DFT results

Within PET-OMAD-S+D3(BJ) (machine-learned potential), Rb4K4Ag4AsP3 (space group Cm) is found to have an E_form of -0.34 eV/atom.
Within r2SCAN+rVV10, the (110) facet of K2MnH6 (space group Fm-3m) (11.4 Å thick) is found to have an electron affinity (EA) of 2.87 eV.
Within MS-PBEl, iron monoaluminide (FeAl) (space group Imma) is found to have a computed band gap Eg of 0.00 eV. As measured, FeAl (Pm-3m) has a band gap of 0 eV (metallic, no gap).
D022 vanadium trialuminide was studied in WC, where its density of electronic states g(E) within roughly 0.4 eV on either side of the Fermi level equals 0.302 states/eV per atom.
Within PBEsol, BeZn3TeS3 (space group R3m) is found to have an orientationally averaged electronic relative permittivity εr,∞ of 6.677 and a direction-averaged n(0) of 2.584.
The Sn_Al defect (site 2 of 7) in WAl4 (space group Cm) (site fraction 1/24) was studied in r2SCAN, where its unit-cell parameter a equals 5.258 Å, its lattice parameter b equals 17.79 Å, its cell length c equals 5.239 Å, its mean distance between the dopant and its 13 nearest neighbours equals 2.952 Å and its change in cell volume per atom equals 1.494 %.
NaTmS2O8 (space group P21/m) was studied in r2SCAN, where its magnetic moment per atom equals 0.17 μB/atom.
Within PBEsol, the (100) facet of Ti2Co2Al (space group P4/mbm) (10.1 Å thick) is found to have a density of electronic states g(E) within roughly 0.2 eV on either side of the Fermi level of 0.724 states/eV per atom.
Within optPBE-vdW, a neutral Pd vacancy (site 1 of 3) in Y2Pd4ZnSi3 (space group P-4m2) (30-atom cell, from the pure elements) (remark: doubtful: it includes the strain energy of another functional's geometry) is found to have a formation energy E_f of 1.86 eV.
Mg6W3O14N (space group Cm) (dopants on nearby sites) was studied in r2SCAN, where its computed gap between the highest occupied and lowest unoccupied levels equals 1.113 eV.
ScFeCo2C (space group P4/mmm) was studied in r2SCAN, where its unit-cell parameter a equals 3.811 Å, its cell length c equals 3.806 Å, its mass per unit volume equals 6.930 g/cm^3, its mean NN distance equals 2.062 Å and its mean interatomic distance between iron and its 2 nearest neighbouring atoms equals 1.903 Å.
The (101) surface of Sr4Zn (space group I4/m) (14.9 Å film) was studied in vdW-DF-cx, where its density of electronic states g(E) within roughly 0.2 eV on either side of the Fermi level equals 1.095 states/eV per atom.
The (11-20) facet of Ta2MoN3 (space group P-6m2) (5.8 Å thick) was studied in HSE06, where its work function φ equals 4.55 eV.
The (11-20) facet of SrAuP (space group P6_3/mmc) (6.5 Å thick) was studied in sX-LDA, where its ionization energy equals 4.20 eV.
Within BEEF-vdW, TaVCuPtPd12 (space group Immm) (remark: doubtful: it includes the strain energy of another functional's geometry) is found to have an E_form of -0.21 eV/atom.
Within PBEsol, the neutral Va_Ni defect (next to 4 Co, 2 Cu and 6 Ni) in CoNi4Cu3 (space group P2/m) (32-atom supercell, elemental reference states) is found to have a formation energy E_f of 1.90 eV.
Nb2Mo3N5 (space group P-6m2) was studied in OFR2, where its density of electronic states g(E) within roughly 0.4 eV on either side of the Fermi level equals 0.451 states/eV per atom.
The (110) facet of CoAgCu4 (space group P4mm) (3.7 Å thick) was studied in HSE06, where its computed band gap Eg equals 0.00 eV.
Within r2SCAN, the (11-20) surface of Ba2AuO2I (space group R-3m) (8.7 Å film) is found to have an electron affinity (EA) of 1.35 eV.
The (001) facet of GeSi5 (space group P2/c) (12.3 Å layer with hydrogen surface passivation) was studied in r2SCAN, where its electron affinity (EA) equals 3.79 eV.
The (110) facet of Ru2NiAl3 (space group P4/mmm) (6.3 Å thick) was studied in r2SCAN, where its work function φ equals 4.82 eV.
Within optPBE-vdW, a neutral N vacancy (next to 1 Ge, 2 Si and 1 Zr) in ZrGe2Si3N8 (space group Imm2) (28-atom cell, from the pure elements) (remark: doubtful: it includes the strain energy of another functional's geometry) is found to have a formation energy E_f of 2.71 eV.
The (101) facet of HfZr2Ga2 (space group P4/mbm) (11.5 Å thick) was studied in HSE06 (remark: doubtful: it includes the strain energy of another functional's geometry), where its surface energy σ equals 2.01 J m⁻².
The (10-10) facet of TiTaAl (space group P6_3/mmc) (15.8 Å thick) was studied in PET-OMat-S (machine-learned potential), where its surface energy σ equals 2.21 J m⁻².